DFT results

NiPdGe (space group Pnma), (001) surface, no spin | DFT-r2SCAN | surface formation energy: 1.58 J m-2
Mg3HgO4 (space group Pmn21), (010) surface | DFT-r2SCAN | E_vac − E_VBM: 6.09 eV
Zr₂SiAsSe₂ (space group P4̄m2, #115) | DFT-r2SCAN | volume per atom: 20.7 A^3/atom
AlAgPr (space group Pnma, #62) | DFT-r2SCAN | volume per atom: 23.2 A^3/atom
Sn₄RhMg (space group I4/mcm, #140), (110) surface plane | RPBE | surface formation energy: 0.33 J m-2
FeB-type lanthanum monosilicide | DFT-r2SCAN | mean energy for a set of vacant lattice sites: 1.76 eV
half-Heusler BiNiY (space group F4̄3m, #216) | r2SCAN+rVV10 | E_f: -0.76 eV atom⁻¹
SrHfB₂O₆ (space group R3̄, #148) | r2SCAN+rVV10 | rigidity modulus: 52 GPa | modulus of elasticity: 135 GPa
NaRh4As3 (space group P4/mmm), (102) surface | the study of adsorption in HSE06+D4 (starting from r2SCAN's structures) | E_ads(H) from HSE06+D4: -0.239 eV
In6Se7 (space group P21/m) | DFT-HSE06 | calculated minimum direct energy gap: 0.42 eV | calculated band-gap energy (incl. SOC): 0.42 eV; vs observed: smallest direct gap 0.81 eV (20 K, microthermoreflectance), band gap 0.77 eV (20 K, microtransmittance)
murdochite-type MnNi₆O₈ (space group Fm3̄m, #225), (100) surface plane | band alignment (HSE06, as a correction to r2SCAN+U) | barrier height for electron injection from GaAs (HSE06): 0.92 eV | HSE06 VBO for holes coming from GaAs: 1.14 eV | HSE06 limiting barrier height from GaAs at the most stable surface: 0.92 eV
Cr₅W₁₁ (space group Pm, #6) | DFT-PBEsol | total magnetic moment per atom: 0.00 μ_B/atom
FeCaPH (space group P4/nmm, #129), (101) surface plane | DFT-r2SCAN | surface formation energy: 1.10 J m-2
CdCuAgSiS₄ (space group I4̄, #82), neutral V_Cu center | DFT-r2SCAN | change in net magnetic moment per vacancy: 0.00 μ_B
MgZn7O8 (space group P3m1), Li on Zn's site | the study of a defect (r2SCAN, against HSE06's band edges, with one trapped carrier's self-interaction removed) | dopant formation energy ΔEf at EF = E_VBM + Eg/2: 0.76 eV
CuNbSi (space group Pnma, #62), (210) surface plane | DFT-r2SCAN | work function φ: 4.66 eV